Computed values

- orthorhombic ZrTi3O8 (C222, #21), -3% uniaxial strain along [001]: rigid-ion Morse (force field) volume 12 Å³ per atom
- tetragonal ReMoO6 (P4/mmm, #123), +1% biaxial strain in the (001) plane: PET-MAD-S 1.6 (machine-learned potential) volume 14 Å³ per atom
- monoclinic ZrHfO4 (P21, #4): GGA-PBE volume 12 Å³ per atom
- hcp Mg (P63/mmc, #194): RPBE volume 24 Å³ per atom [experimental value: volume 23.79 Å³/atom (diffraction)]
- orthorhombic Ta6Cr3Ni3C2 (Imm2, #44): GGA-PBE volume 13 Å³ per atom
- Na2H3CO4F (P21/m): SevenNet-0 (machine-learned potential) volume 10 Å³ per atom
- CaC2-type YC2, +2% biaxial strain in the (100) plane: MACE-MPA-0 (machine-learned potential) volume 14 Å³ per atom [experimental value: unstrained YC2 (I4/mmm): volume 13.95 Å³/atom (diffraction)]
- orthorhombic BiSbO4 (Cmmm, #65): CHGNet 0.3.0 (machine-learned potential) volume 15 Å³ per atom [experimental value: BiSbO4 (C2/c): volume 12.86 Å³/atom (293 K, diffraction)]